Calculated properties

PtCuAl (Imm2), on the lattice of NiCuAl | PBEsol | avg. NN distance rNN: 2.467 Å | mean bond length between the Pt site and its 12 nearest neighbours: 2.571 Å
tetragonal titanium niobium hydride TiNbH4 (No. 123) | PET-OMAD-S (machine-learned potential) | transverse acoustic velocity vT in polycrystalline form: 2.027 km s⁻¹ | elastic Debye temperature θD: 353.9 K
rhombohedral potassium cadmium antimonide K4CdSb2 (No. 166) | r2SCAN | average volume per atom: 45.0 Å³/atom
trigonal strontium magnesium nitride SrMg2N2 (No. 164) | PBE+D3 | average volume per atom: 14.7 Å³/atom
tetragonal intermetallic Ru2RhPt (No. 99) | PET-MAD-S 1.6 (machine-learned potential) | average volume per atom: 14.0 Å³/atom
tetragonal intermetallic PdZn (No. 123), at the lattice parameters of NiZn | MS2 | calculated band gap: 0.00 eV
gamma AlTi, uniaxial [110] strain of +2%, laterally clamped | PBEsol | dimensionless electron–phonon coupling λel-ph: 0.437 | average distance an electron travels between collisions at 300 K: 4.919 nm
orthorhombic tungsten nickel boride W2NiB2 (No. 71) | PBE (remark: doubtful: it includes the strain energy of another functional's geometry) | formation energy: -0.42 eV/atom
delta-TiH2, pressure: 3 GPa | SCAN | average volume per atom: 6.9 Å³/atom [experimental value: TiH2 (Fm-3m) at ambient pressure: volume 7.25 Å³/atom (diffraction)]
NaCl-type KBr, pressure: 1.5 GPa | r2SCAN+D3(BJ) | average volume per atom: 32.5 Å³/atom [experimental value: KBr (Fm-3m) at ambient pressure: volume 35.94 Å³/atom (diffraction)]
cubic diamond (C), -0.8% (001) biaxial strain | PBEsol | average volume per atom: 5.5 Å³/atom [experimental value: unstrained C (Fd-3m): volume 5.67 Å³/atom (diffraction)]
NiCu (P4/mmm), on the lattice of IrCu | LDA | density of states within about 0.2 eV of the Fermi energy: 1.453 states/eV per atom | average Fermi velocity: 2.352 10⁵ m/s | degree of spin polarisation around EF: -33.58 % | largest on-site spin moment: 0.171 μ_B | free-carrier plasma energy averaged over all directions: 5.154 eV | basal-plane Drude plasma energy ħω_p: 5.319 eV
Pd (Fm-3m), -3% biaxial strain in the (001) plane | PBE+SOC | density of states within about 0.2 eV of the Fermi energy: 1.948 states/eV per atom | average Fermi velocity: 3.035 10⁵ m/s | free-carrier plasma energy averaged over all directions: 7.405 eV | basal-plane Drude plasma energy ħω_p: 7.510 eV | unscreened plasma frequency along c: 7.191 eV | ⟨ρλ⟩ (orientational average): 4.094 10⁻¹⁶ Ω m² [experimental value: unstrained Pd (Fm-3m): plasma energy 5.5 eV, plasma energy 5.67 eV (from infrared Drude fit, optical), plasma energy 6.5 eV (crystalline, Drude range up to 0.16 eV, damping 0.16 eV, optical)]
AuCu3-type In3Y (No. 221), pressure: 6 GPa | PBEsol | density of states within about 0.2 eV of the Fermi energy: 0.440 states/eV per atom | free-carrier plasma energy averaged over all directions: 6.532 eV | ⟨ρλ⟩ (orientational average): 10.61 10⁻¹⁶ Ω m²
InOF (R-3m) | LDA | calculated direct band gap: 1.823 eV
tetragonal intermetallic TiCd (No. 129), +2% (001) biaxial strain | PBEsol | ρλ figure of merit for basal-plane transport: 13.81 10⁻¹⁶ Ω m² | ρλ along the c-axis: 16.07 10⁻¹⁶ Ω m² | ⟨σ∥⟩ (tension positive): 2.599 GPa
tetragonal platinum sulfide PtS (No. 131), -2% (001) biaxial strain | PET-OMat-S (machine-learned potential) | E_strained − E_unstrained: 6.183 meV atom⁻¹ | ⟨σ∥⟩ (tension positive): -2.756 GPa
tetragonal ordered Sc0.5Al0.5N (No. 123), uniaxial strain ∥ [110]: -0.5% | PBE | calculated band gap: 0.71 eV
Na (P63/mmc) | EAM (force field) | E − E_bcc: -3.23 meV atom⁻¹
hexagonal SiC (No. 187) | LDA | density of states within about 0.2 eV of the Fermi energy: 0.285 states/eV per atom | average Fermi velocity: 10.72 10⁵ m/s
hexagonal Be (No. 194), pressure: 10 GPa | PBEsol | ρλ along the c-axis: 25.12 10⁻¹⁶ Ω m²
tetragonal AlBN2 (No. 115) | r2SCAN | average volume per atom: 8.1 Å³/atom
rock-salt MgS (Fm-3m), at 10 GPa | GW (G0W0@PBE) | calculated direct band gap: 6.219 eV
rhombohedral NaNCO (No. 160), (0001)-plane biaxial strain: +1.5%, cell clamped out of plane | PBEsol | reciprocal of the direction-averaged inverse hole effective mass: 2.533 m₀ | E_strained − E_unstrained: 0.529 meV atom⁻¹ | ⟨σ∥⟩ (tension positive): 0.666 GPa